DFT results

Calculations on Sc3GaN3As (space group P3m1, trigonal) with HSE12s yield a computed Eg (direct) of 0.224 eV.
With mBJ, we obtain for Ca2GaNbO6 (space group I4/m) a computed Eg (direct) of 4.587 eV.
With TM, we obtain for Ta2Ba2O7 (space group Imma, orthorhombic) (on the lattice of Ba2Bi2O7) a computed Eg (direct) of 3.160 eV.
Experimentally, Ba2YTaO6 (Fm-3m) has a band gap of 4.6 eV (powder, diffuse reflectance). Calculations on barium yttrium tantalate (space group I4/m, tetragonal) with HSE06 yield a computed Eg (direct) of 5.121 eV.
With HSE06, we obtain for LiBSiS4 (space group I-4) a computed Eg (direct) of 4.025 eV.
As measured, Bi2OS2 (tetragonal layered, CeOBiS2 type, P4/nmm) has a band gap of 0.99 eV (powder, diffuse reflectance). With LDA, we obtain for Bi2OS2 (space group Ibam, orthorhombic) a computed Eg (direct) of 1.400 eV.
With HSE06, we obtain for Ga2In3P2Sb3 (space group C2, monoclinic) (-1.6% biaxial strain in the (010) plane) a computed Eg (direct) of 0.871 eV.
Calculations on Cu2NaRbSe2 (space group P-3m1, trigonal) with HSE06 yield a computed Eg (direct) of 1.237 eV.
With MS1, we obtain for Al2GaInP4 (space group Pmm2, orthorhombic) a computed Eg (direct) of 2.098 eV.
Calculations on NaK3S4O10 (space group Pm, monoclinic) with HSE06 yield a computed Eg (direct) of 4.712 eV.
With QSGW, we obtain for silicon diselenide (space group I-42d, tetragonal) a computed Eg (direct) of 4.083 eV.
Calculations on PbCd2S2Se (space group P1, triclinic) (on the lattice of Cd2HgS2Se) with PBEsol0 yield a computed Eg (direct) of 2.270 eV.